C₁₆H₁₁BrO (No. 14), at 3 GPa by PET-OMat-S+D3(BJ) (machine-learned potential) → atomic volume 8.8 Å^3/atom [measured: C16H11BrO (P21/c) at ambient pressure: volume 10.64 Å³/atom (153 K, diffraction)]
Sr₄ZnCdSi₄O₂S₁₂ (No. 81), +3% uniaxial strain along [100] by DFT-PBEsol → CBM effective mass 0.34 m0
LaSb (No. 123) by DFT-HSE06 (remark: doubtful: it includes the strain energy of another functional's geometry) → formation energy from the elements -1.23 eV atom⁻¹ [measured: LaSb (Fm-3m): formation enthalpy -261.1 kJ/mol, or -1.353 eV/atom (300 K, direct-reaction isoperibol calorimetry)]
ReSnTeS2Se (Cm), +3% biaxial strain in the (010) plane by DFT-HSE06 → density of states within about 0.4 eV of the Fermi energy 0.274 states/eV per atom
C₁₄H₁₀In₂Cl₄O₄ (No. 2) by r2SCAN+D3(BJ) (remark: without LO-TO splitting) → highest-frequency Γ mode without LO–TO splitting 3204 cm^-1
Ba₂TaO₄ (No. 139), -0.8% uniaxial strain along [001] by DFT-r2SCAN → length of lattice vector a 4.104 Å, unit-cell parameter c 13.27 Å, density 7.722 g/cm³, mean NN distance 2.208 Å, minimum first-shell distance around Ta 2.014 Å, distance from Ta to its farthest first-shell neighbor 2.052 Å
CoRuAs (No. 216) by PBEsol+DMFT → calculated energy gap 0.00 eV
In₂SeS, ultrathin sheet by LDA+SOC (remark: doubtful) → electron affinity χ 4.77 eV
YTi₂Al₄ (No. 139) by DFT-r2SCAN → formation energy from the elements -0.48 eV atom⁻¹
C₄Se₆ (No. 14) by r2SCAN0 → calculated smallest direct gap 2.617 eV
stibnite Sb₂S₃ (No. 62), -0.75% biaxial strain in the (100) plane by r2SCAN+D3(BJ) → atomic volume 24.3 Å^3/atom [measured: unstrained Sb2S3 (Pnma): volume 24.33 Å³/atom (225 K, diffraction)]
La₂SbSe (No. 123) by DFT-PBEsol → atomic volume 30.6 Å^3/atom
Sr2CoNbO6 (Fm-3m) by PET-OMAD-S (machine-learned potential) → G_VRH 104.1 GPa, Young's modulus E in the Hill approximation 261.9 GPa, single-crystal elastic constant C11 338.2 GPa, single-crystal elastic constant C12 101.6 GPa, single-crystal elastic constant C44 95.57 GPa, isotropic Poisson ratio (VRH) 0.258
CIn₄Cl₆O (No. 160), at 1 GPa by rVV10 → calculated energy gap 1.20 eV
In₂Ga₂GeO₈ (No. 12), -1% biaxial strain in the (001) plane by HSE06@PBE → calculated smallest direct gap 3.405 eV
C4H5IN2O (P-1), -3% biaxial strain in the (010) plane by rVV10 → atomic volume 11.3 Å^3/atom [measured: unstrained C4H5IN2O (P-1): volume 12.42 Å³/atom (296 K, diffraction)]